PBE+D3(BJ) predicts that beta-ReCl4 in #13 (+2% uniaxial strain along [001]) has a cell parameter a of 6.094 Å, a c-axis lattice parameter of 12.37 Å, a density of 4.480 g/cc, a mean nearest-neighbor separation of 2.339 Å, a minimum first-shell coordination distance d_min of Cl of 2.276 Å and a longest Cl–X distance (X = first-shell neighbor) of 2.462 Å. In the lab, ReCl4 (P2/c) shows a = 6.362, b = 6.273, c = 12.165 Å (X-ray diffraction, on the paper's own axes). PBE+U gives LiEu2Sn7 in P-4m2 a cell parameter a of 4.572 Å and a c-axis lattice parameter of 14.44 Å. DFT (r2SCAN) predicts that cubic CsGaO2 in #227 (at 15 GPa) has a cell parameter a of 8.089 Å, a density of 5.889 g/cc, a mean nearest-neighbor separation of 2.152 Å, a minimum first-shell coordination distance d_min of Cs of 3.353 Å, a longest Cs–X distance (X = first-shell neighbor) of 3.503 Å and a ΔV/V of -11.77 %. PBE+D3(BJ) predicts that hexagonal MoVS2Se2 in #187 (+1.2% biaxial strain in the (0001) plane) has a cell parameter a of 3.245 Å, a c-axis lattice parameter of 12.20 Å, a density of 5.506 g/cc, a mean nearest-neighbor separation of 2.446 Å, a minimum first-shell coordination distance d_min of V of 2.470 Å and a longest V–X distance (X = first-shell neighbor) of 2.470 Å. PBE+U gives orthorhombic NaCrRhO4 in #74 a cell parameter a of 6.143 Å, a b lattice parameter of 6.310 Å and a c-axis lattice parameter of 8.684 Å. rev-vdW-DF2 gives orthorhombic PbSnO2 in #28 (+2% biaxial strain in the (001) plane) a cell parameter a of 4.706 Å, a b lattice parameter of 5.675 Å, a c-axis lattice parameter of 5.807 Å, a density of 7.665 g/cc, a mean nearest-neighbor separation of 2.165 Å and a minimum first-shell coordination distance d_min of Sn of 2.111 Å. DFT-PBE gives cubic Cu2Te a cell parameter a of 6.176 Å, a density of 7.183 g/cc, a mean nearest-neighbor separation of 2.674 Å and a minimum pair distance r_min around Cu sites of 2.674 Å. Measurements on it find a = 6.12 Å (cubic high-temperature, high-temperature phase, above 568 C). Measurements on Cu2Te (hexagonal, P6/mmm) find a density of 7.41 g/cm³ (calculated (X-ray) density). PBE+D3(BJ) predicts that monoclinic InSb3SeTe5 in #6 has a cell parameter a of 7.276 Å, a b lattice parameter of 4.228 Å, a c-axis lattice parameter of 10.01 Å, a density of 6.622 g/cc, a mean nearest-neighbor separation of 2.955 Å and a lattice angle β of the conventional cell of 102.9 degrees. PBE+D3(BJ) predicts that beta-In2Se3 in R-3m (+3% biaxial strain in the (0001) plane) has a cell parameter a of 4.090 Å, a c-axis lattice parameter of 26.33 Å, a density of 6.095 g/cc, a mean nearest-neighbor separation of 2.748 Å, a minimum first-shell coordination distance d_min of Se of 2.690 Å and a longest Se–X distance (X = first-shell neighbor) of 2.978 Å. When unstrained In2Se3 (tetradymite type, R-3m) is measured, a = 4.033 Å (high-temperature phase). When unstrained In2Se3 (α) is measured, the density is 5.77 g/cm³ (X-ray density). DFT-PBE gives orthorhombic Sn3Ge5C2 in #44 (+1.5% biaxial strain in the (001) plane) a cell parameter a of 3.963 Å, a b lattice parameter of 3.973 Å, a c-axis lattice parameter of 28.29 Å, a density of 5.542 g/cc, a mean nearest-neighbor separation of 2.364 Å and a minimum first-shell coordination distance d_min of Ge of 2.212 Å. PBE+U predicts that orthorhombic Sb2Fe2Al2O9 in #55 has a cell parameter a of 8.084 Å, a b lattice parameter of 8.256 Å and a c-axis lattice parameter of 5.926 Å. DFT-PBE gives orthorhombic FeCoB2 in #26 (+2.4% uniaxial strain along [001]) a cell parameter a of 2.978 Å, a b lattice parameter of 3.928 Å, a c-axis lattice parameter of 5.418 Å, a density of 7.148 g/cc, a mean nearest-neighbor separation of 1.953 Å and a minimum first-shell coordination distance d_min of Co of 2.096 Å.